Simulation summary

[GGA-PBEsol] cubic Mg2La in Fd-3m: theoretical energy band gap = 0.00 eV [expt.: band gap = 0 eV (C15, a metal, no gap)]
[ωB97X] CuAu-ordered copper aluminum selenide: theoretical energy band gap = 6.50 eV [expt.: CuAlSe2 (chalcopyrite, I-42d): band gap = 2.67 eV]
[PBEsol+DMFT] orthorhombic W2Co3Al in Cmmm, on the lattice of Ti2Co3Al: theoretical energy band gap = 0.00 eV
[rev-vdW-DF2] tetragonal Sc2AgGa in P4/mmm: theoretical energy band gap = 0.00 eV
[HSE] tetragonal Mg2Cd3Te5 in I-4m2: theoretical energy band gap = 2.14 eV [expt.: Cd0.6Mg0.4Te (alloy, F-43m): band gap = 2.35 eV (film, 5 K)]
[DFT-LDA] cubic Cs3NaS in Pm-3m: theoretical energy band gap = 0.28 eV
[PBE0] GaBNAs in P-6m2, at 1 GPa: theoretical energy band gap = 0.88 eV
[M06-SX] tetragonal In2AlP2As in I-4m2, -0.8% biaxial strain in the (001) plane: theoretical energy band gap = 1.85 eV
[HSE] tetragonal TiRu2Al3 in P4/mmm, on the lattice of TiCo2Al3: theoretical energy band gap = 0.00 eV
[MS2] tetragonal YZnCuSi2 in I-4m2: theoretical energy band gap = 0.00 eV
[HSE12] tetragonal Hf3ZrV4Ge4 in I4mm: theoretical energy band gap = 0.00 eV
[MS-PBEl] tetragonal CaSnTe2 in P4/mmm: theoretical energy band gap = 0.22 eV
[r²SCAN] monoclinic GaAl3P3Sb in Cm, -2% uniaxial strain along [010]: theoretical energy band gap = 0.51 eV
[HSE12s] cubic titanium trialuminide, -0.5% uniaxial strain along [110]: theoretical energy band gap = 0.00 eV [expt.: unstrained TiAl3 (phase not stated): band gap = 0 eV (metallic, no gap)]
[r²SCAN] tetragonal Y3PdAg2 in P4/mmm, at 1.5 GPa: theoretical energy band gap = 0.00 eV
[QSGW] B3 zinc monoxide, +2.4% uniaxial strain along [001]: theoretical energy band gap = 3.80 eV [expt.: unstrained ZnO (zinc blende, F-43m): band gap = 3.27 eV]
[DFT-LDA] trigonal Al6PAs3Sb2 in P3m1, on the lattice of Ga6PAs3Sb2: theoretical energy band gap = 0.40 eV
[HSE] hexagonal Co3Si in P63/mmc: theoretical energy band gap = 0.00 eV [expt.: Co3Si (phase not stated): band gap = 0 eV (metallic, no gap)]
[DSH] monoclinic Ge2TiF8 in C2/m: theoretical energy band gap = 5.72 eV
[GGA-PBEsol] trigonal PbTiTeO6 in P312: theoretical energy band gap = 1.31 eV
[HSE] triclinic Cu2ZnSnS3Se in P1, +1% uniaxial strain along [010]: theoretical energy band gap = 1.18 eV
[SCAN+rVV10] moganite (SiO2) in C2/c, +1.5% biaxial strain in the (010) plane: theoretical energy band gap = 6.47 eV [expt.: unstrained SiO2 (phase not stated): band gap = 8.8 eV (approximate value)]
[GGA-PBEsol] monoclinic In3AsS3 in Cm: theoretical energy band gap = 0.27 eV
[r²SCAN] TiRhPt in Imm2: theoretical energy band gap = 0.00 eV